Simulation summary

Ca2Pd2Sn (space group Fdd2) / DFT-r2SCAN / density ρ: 5.90 g/cm3 / cohesive energy (E_coh): 3.94 eV/atom / N(E_F): 0.203 per eV per atom
Sr2Al2SiO7 (space group P2_1, monoclinic) / DFT-r2SCAN / bulk modulus K: 106 GPa
La3MgN (111) (space group Pm-3m, cubic) / DFT-r2SCAN (remark: perhaps lowered by a distortion) / surface energy per unit area: 0.91 J/m^2
BaCa(O2)2 (space group P-1) / DFT-r2SCAN (remark: without LO-TO splitting) / ω_max(Γ): 916 1/cm
Ni2SbTe2 (space group P63/mmc) / rVV10 / V/N: 22.1 Å^3/atom; vs experiment: volume = 20.75 Å³/atom (diffraction)
Zn2TiO4 (001) (space group I-42d, tetragonal) / DFT-r2SCAN / surface energy per unit area: 1.13 J/m^2
Ti5In2Al (space group I4/mcm) / r2SCAN+rVV10 / V/N: 18.0 Å^3/atom
ZrPtZn5 (312) (space group P4/mmm, tetragonal) / DFT-r2SCAN / work function Φ: 3.91 eV